First-principles data

With r2SCAN, we obtain for Cu6La2Ca (P6/mmm) a density of 6.36 g/cm³, an energy above competing phases of 19 meV/atom, a cohesive energy of 3.85 eV/atom and a states at Fermi level of 0.60 per eV per atom.
With r2SCAN, we obtain for the (001) surface plane of VScN (P4/nmm) a work function of 2.04 eV.
As measured, BiLu (Fm-3m) has a band gap of 0 eV (metallic, no gap). With r²SCAN+rVV10, we obtain for BiLu (P63/mmc) a calculated band gap of 0.00 eV.
Calculations on Ni4Nb2O9 (Pbcn) with r²SCAN+U yield an elongation of the equilibrium shape of 1.17, a flatness of the equilibrium shape of 1.04, a share of the equilibrium shape on its main form of face of 30 %, a mean surface energy of the equilibrium shape of 1.31 J/m², a formation energy of a 5 nm particle of -1.960 eV per atom and a sphericity of the equilibrium shape of 0.94.
With r2SCAN, we obtain for ilmenite BiNaO3 a calculated least direct gap of 1.86 eV.
With r²SCAN+rVV10, we obtain for Bi9Pb8Te9 (Imm2) a volume of 34.4 Å³/atom.
Calculations on Th2SiTe2 (P-3m1) with r²SCAN+D4 yield a bulk modulus of 28 GPa.
With r2SCAN, we obtain for the (130) surface plane of Sn6NiDy2 (Cmmm) (spin polarization neglected) a surface energy of 0.86 J/m2.
With r2SCAN, we obtain for a neutral vacant O site in Al2PbO4 (Ama2) a change of the net moment by a vacancy of 0.00 μB.
With r2SCAN, we obtain for Na2S2O7 (P-1) a shear modulus of 18 GPa and a Young's modulus of 45 GPa.
Calculations on KNa3Ba4B24Se4 (C2) with r2SCAN yield an energy of formation of -0.64 eV/atom.
Calculations on Hf3Sc4O12 (R3) with HSE06 yield a calculated least direct gap of 6.08 eV and a calculated band gap with spin-orbit coupling of 6.00 eV.
With r2SCAN, we obtain for Th2AlC (Pmma) (no spin) an energy of formation of -0.29 eV/atom.
Calculations on ZnSbO3Cl (R-3) with r²SCAN+rVV10 yield a bulk modulus of 26 GPa.
Calculations on Nb2SrO4 (Pbcm) (spin polarization neglected) with r2SCAN yield an energy of formation of -2.87 eV/atom.
With r2SCAN, we obtain for Y6N5 (C2/m) a density of 5.61 g/cm³, an energy above competing phases of 10 meV/atom, a cohesive energy of 6.20 eV/atom and a states at Fermi level of 0.19 per eV per atom.
With r²SCAN+rVV10, we obtain for KVO3 (P4mm) a net moment of 0.00 μB/atom.
With r2SCAN, we obtain for La5RhS4 (I4/m) a calculated band gap of 0.00 eV.
With a fit to the RPA's screening (on r²SCAN's bands), we obtain for PtNa2Se2 (Cmc21) an inverse range of the screening of 1.17 Å⁻¹.
Calculations on Sn3Zn8PbO16 (P2) with HSE06 yield a calculated least direct gap of 2.80 eV and a calculated band gap with spin-orbit coupling of 2.81 eV.
Calculations on CrVB3 (Cmcm) with r2SCAN yield a density of 5.48 g/cm³, an energy above competing phases of 61 meV/atom, a cohesive energy of 5.93 eV/atom and a states at Fermi level of 0.32 per eV per atom.
With r2SCAN, we obtain for Y3NiPd (R3) a shear modulus of 8 GPa and a Young's modulus of 23 GPa.
Calculations on the (11-20) surface plane of Re4Ta3Ti (R-3m) with r2SCAN yield a surface energy of 3.38 J/m2.
Calculations on CaFe6Al6 (Immm) with r2SCAN yield a largest atomic moment of 2.31 μB, a magnetisation of 0.75 T, a size of the spin polarisation at Fermi level of 8 % and a lead of parallel spins over the best other order of 11 meV per magnetic atom.
Calculations on Sr10Ca2Al14O32Te (I-4) with HSE06 yield a calculated band gap of 2.51 eV.
With r2SCAN, we obtain for Ta3Cr3N (Fd-3m) a bulk modulus of 257 GPa.
With r2SCAN, we obtain for the (111) surface of Zr6Pd16Si7 (Fm-3m) a surface energy of 1.75 J/m2.
With r²SCAN+rVV10, we obtain for the (100) surface plane of Rh2Y2NaO7 (Cmc21) an ionization energy of 3.50 eV.
With r²SCAN+U, we obtain for Ti3MnSr4O12 (Im-3m) a bulk modulus of 189 GPa.
Calculations on the (001) surface plane of Pd2Co2Ta3 (I4/mmm) with r2SCAN yield a work function of 4.88 eV.
Calculations on the (0001) surface plane of Re3WC2 (P-6m2) with r2SCAN yield a surface energy of 3.66 J/m2.
Calculations on AlBeScC2 (P3m1) with r2SCAN yield a shear modulus of 158 GPa and a Young's modulus of 369 GPa.